First-principles data

When Al0.5Ga1.5O3 (alloy, monoclinic beta, C2/m) is measured, the band gap is 5.15 eV (film, XPS energy loss onset). At the PBE0@PBE level, AlGa3O6 [Cm, No. 8] (biaxially strained by +1% in the (010) plane) shows a computed bandgap of 5.07 eV.
At the WC level, Al2CGeMg [P3m1, No. 156] ([0001] axis strained by +2.4%, remaining dimensions unchanged) shows a computed bandgap of 0.00 eV.
At the DFT (PBEsol) level, magnetite (ferrosoferric oxide) [Fd-3m, No. 227] (biaxially strained by +1.6% in the (001) plane) shows a computed bandgap of 0.00 eV.
At the DFT (PBEsol) level, AuSbSn2Te5 [P3m1, No. 156] (using the Ge2SbAuTe5 cell parameters) shows a computed bandgap of 0.00 eV.
According to DFT-LDA, K2TaBiO6 [Amm2] has a computed bandgap of 0.00 eV.
At the DFT-LDA level, MgNbO6Ta [P4_2nm, No. 102] (biaxially strained by +1.5% in the (001) plane) shows a computed bandgap of 2.40 eV.
At the r2SCAN meta-GGA level, FeRuS4 [P2/m, No. 10] (biaxially strained by +1% in the (010) plane) shows a computed bandgap of 0.92 eV.
At the WC level, RuMo3N4 [P63mc] (at 5 GPa) shows a computed bandgap of 0.00 eV.
Experimentally, Cr5B3 (I4/mcm) has a band gap of 0 eV (metallic, no gap). At the DFT (PBEsol) level, Cr5B3 [I4/mcm] shows a computed bandgap of 0.00 eV.
At the DFT (PBE) level, HfN3Ti2 [I4/mmm, No. 139] (+2.4% (100) biaxial strain, out-of-plane dimension fixed) shows a computed bandgap of 0.00 eV.
At the GFN1-xTB (tight binding) level, a 2D slab of MoS2Se2W (both in-plane lattice constants changed by +2.25%) shows a computed bandgap of 1.31 eV.
Experimentally, SiO2 (phase not stated) has a band gap of 9.0 eV (indirect). At the PBE0 level, silicon(IV) oxide [Pna2_1, No. 33] shows a computed bandgap of 8.17 eV.